C4H12N6NiS2 (P21/c): calculated and measured properties

Volume: calculated: r2SCAN+rVV10 9.14 Å³/atom | experiment: 9.42 Å³/atom (150 K, diffraction)